Computed values

## palladium sulfide Pd<sub>4</sub>S [#114], +1% [110] uniaxial strain
SevenNet-l3i5 (machine-learned potential) results
V/N: 15.4 Å³/atom

## osmium arsenide Os<sub>3</sub>As<sub>2</sub> [#164]
DFT-PBEsol results
V/N: 15.3 Å³/atom

## Zr6Cr3NiIr2 [Cmmm]
DFT-PBEsol results
V/N: 16.6 Å³/atom

## intermetallic KAg<sub>2</sub> [#74]
DFT-PBEsol results
V/N: 25.6 Å³/atom

## ruthenium aluminum germanide Ru<sub>2</sub>Al<sub>2</sub>Ge [#164]
DFT-HSE06 results
V/N: 15.2 Å³/atom

## Hf<sub>3</sub>Ge<sub>3</sub>N<sub>8</sub> [#166], +1.5% (11-20) biaxial strain
SevenNet-0 (machine-learned potential) results
V/N: 12.0 Å³/atom

## Tl2Cu6Se3S [Cm]
DFT (LDA) results
V/N: 17.8 Å³/atom

## barium palladium phosphide BaPd<sub>2</sub>P<sub>2</sub> [#139]
optB88-vdW results
V/N: 21.0 Å³/atom

## B<sub>2</sub>AsN [#115]
DFT (LDA) results
V/N: 9.3 Å³/atom

## FeOCl-type ZrNBr
DFT (LDA) results
V/N: 20.5 Å³/atom
experiment: volume 21.37 Å³/atom (diffraction)

## intermetallic Cu<sub>2</sub>Pt [#63]
DFT-PBEsol results
V/N: 12.7 Å³/atom

## intermetallic WMoRuPt [#40]
HSEsol+SOC results
V/N: 14.7 Å³/atom